Calculated properties

Formula & Symmetry & Case & Method & Result & measured \\
\hline
wurtzite indium monophosphide & P6$_{3}$mc, #186 & - & Vashishta (force field) & volume 25.8 Å³/atom & InP (F-43m): volume 25.27 Å³/atom (diffraction) \\
(11$\bar{2}$0) BeZn$_{2}$S$_{3}$ surface & P3m1, #156 & 7.3 Å film & MACE-MPA-0 (machine-learned potential) & surface energy 0.40 J/m2 & - \\
tetragonal iron monotelluride & - & sheet, 3 layers & DFT-LDA & net magnetic moment 1.17 μB/atom & - \\
nickel & - & - & GGA-PBE & volume 10.9 Å³/atom & volume 10.94 Å³/atom (diffraction) \\